Calculated properties

[PBE] Ti2SnO6 [C222, No. 21]: max. Γ phonon freq. (computed cell) = 936.7 cm^-1
[HSEsol] Te (tellurium) [P3121, No. 152], (0001) surface, 6.0 Å slab: theoretical bandgap energy = 0.53 eV; vs observed: bulk Te (P3221): band gap 0.33 eV